Computed values

Task: estimate the r2SCAN+D3(BJ) result for Zr2PdIn [P4/mmm].
Answer: calculated electronic band gap 0.00 eV

Task: estimate the DFT-LDA result for manganese monogermanide [P6/mmm, no. 191] (lattice parameters set to MnSn values).
Answer: calculated electronic band gap 0.00 eV
In experiments on unstrained MnGe (P213), the band gap is 0 eV (a metal, no gap).